[DFT-HSE06] YSGG [P31m, trigonal]: theoretical band gap = 4.77 eV
[DFT-HSE06] boron monoselenide [C2/m, monoclinic]: theoretical least direct gap = 3.10 eV, theoretical band gap with spin-orbit coupling = 3.00 eV
[DFT-PBEsol] BaLaScRuSiO3 [P4/nmm]: volume = 16.2 Å³ per atom
[r2SCAN+rVV10] Na2 Nb1 Ta1 Te4(111) surface [Pmmn, orthorhombic]: surface energy = 0.65 J/m²
[DFT-r2SCAN] Ga1 Ge3 Nb1 Zr1 [C2, monoclinic]: density = 7.61 g/cm³, energy above competing phases = 89 meV/atom, cohesive energy = 4.85 eV/atom, states at Fermi level = 0.30 per eV per atom
[DFT-r2SCAN] In18 S36 Sb5 Tl1(101) surface [Pm, monoclinic]: surface energy = 0.14 J/m²
[DFT-HSE06] Te3SO12 [P-1]: theoretical band gap = 2.04 eV
[DFT-r2SCAN] Li8 O6 Ta1 [P-1, triclinic]: shear modulus = 65 GPa, Young's modulus = 162 GPa
[DFT-HSE06] LiHCO3 [P-1]: theoretical least direct gap = 7.60 eV
[r2SCAN+rVV10] Ba1 N6 W3(11-24) surface [P6_3/mcm, hexagonal]: surface energy = 0.72 J/m²
[r2SCAN+rVV10] NaSr2Zr2Zn8 [R3m]: shear modulus = 25 GPa, Young's modulus = 61 GPa
[r2SCAN+rVV10] Li2 Sn2 Sr2 Te5 [P-3m1, trigonal]: bulk modulus = 38 GPa
[DFT-HSE06] Cd1 Mg3 O4 [Pmmm, orthorhombic]: theoretical band gap = 3.44 eV
[r2SCAN+rVV10] Cu4 Na1 Ni20 Ta4 Te4 [I4/mmm, tetragonal]: elongation of the equilibrium shape = 1, flatness of the equilibrium shape = 6.62, share of the equilibrium shape on its main form of face = 78 %, mean surface energy of the equilibrium shape = 0.65 J/m², formation energy of a 5 nm particle = -0.122 eV per atom, sphericity of the equilibrium shape = 0.54
[DFT-PBEsol] Al1 Ir2 Sb1 Ta2 [I-42d, tetragonal]: density = 13.23 g/cm³, energy above competing phases = 48 meV/atom
[G0W0@r2SCAN] As2 Be1 Ca2 [Ibam, orthorhombic], start: r²SCAN: least direct gap by G0W0 from r2SCAN = 2.05 eV, excess of the least direct gap over the band gap by G0W0 from r2SCAN = 0.33 eV
[DFT-r2SCAN] Hf6 In3 N4(0001) surface [P-6m2, hexagonal]: surface energy = 0.72 J/m²
[r2SCAN+rVV10] C9 Ge1 Si8 [I-4m2, tetragonal]: volume = 10.5 Å³ per atom
[r2SCAN+rVV10] C14 PrOs2(10-11) surface: work function = 3.09 eV
[r2SCAN+rVV10] Bi3 Pb1 Te6 [R-3m, rhombohedral]: shear modulus = 11 GPa, Young's modulus = 30 GPa
[DFT-r2SCAN] B24 Li4 Na1 Ti10 [P6/mmm, hexagonal]: mean surface energy of the equilibrium shape = 0.50 J/m², share of the equilibrium shape on its main form of face = 89 %, flatness of the equilibrium shape = 14.80, elongation of the equilibrium shape = 1
[DFT-r2SCAN] Al1 Ba1 Nb1 O6 Sr1(211) surface [F-43m, cubic]: surface energy = 1.40 J/m²
[DFT-r2SCAN] PdRhTe2 [P-3m1], (10-11) surface, slab: large: adsorption energy of OH by r2SCAN = 0.91 eV, adsorption energy of OOH by r2SCAN = 4.33 eV, adsorption energy of OH less that of OOH by r2SCAN = -3.41 eV
[r2SCAN+U] Y2NiMnO6 [P21/c]: largest atomic moment = 2.71 μB, magnetisation = 0.54 T, lead of parallel spins over the best other order = 13 meV per magnetic atom [measured: ordered moment 3.12 μB (for Mn, 10 K, neutron powder diffraction), saturation moment per atom 0.497 μB (polycrystal, 5 K, magnetization up to 5 T)]